Simulation summary

RbLiIr4B4 (P4/mmm), (001) surface by GGA-PBE -> surface energy 0.32 J/m2
Na$_4$Mg$_3$Sb$_2$O$_{10}$ (#1) by r²SCAN -> density 4.22 g/cm³, energy above competing phases 43 meV/atom, cohesive energy 4.42 eV/atom
Pt$_3$Sn/Pt(111) under −0.7% strain at 100 °C by RPBE energies in a Boltzmann average over cells with 0 to 3 CO -> CO coverage 0.25 ML
GaN, doped with 10^15 cm⁻³ Mg, grown at 850 °C with anion share 1 by HSE (33% exact exchange) -> acceptor level 0.461 eV
YBi$_2$O$_4$I(001) slab (#123), against: water by HSE06, with the vacuum from r2SCAN+rVV10 -> ionisation energy by HSE06 7.12 eV, electron affinity by HSE06 4.76 eV
Th2RuSnGe2 (Imm2) by r2SCAN+rVV10 -> volume 23.2 Å³/atom
HgTeO$_2$F$_4$ (#2) by HSE -> computed least direct gap 4.33 eV
Si: the Si(001) surface with 1 Hf, 1 N and 1 H added, and 1 Si removed, structure 6c4608 by PBEsol -> energy from the start 0.31 eV
M'-yttrium tantalate by r²SCAN -> computed least direct gap 4.96 eV; vs measured: YTaO4 (C2/c): band gap 5.0 eV (transmittance)
Ta2NbBi (I4/mmm) by r2SCAN+rVV10 -> computed band gap 0.00 eV
0.5-µm-thick AlIn$_3$As$_3$P layer doped at 1 × 10¹⁵ cm⁻³ by diode avalanche simulation with ionisation coefficients from HSE06-matched PBE bands and PBE phonons -> breakdown voltage 22.6 V
TiAl3-type Pd$_3$In (#139) by r2SCAN+rVV10 -> energy of formation -0.51 eV/atom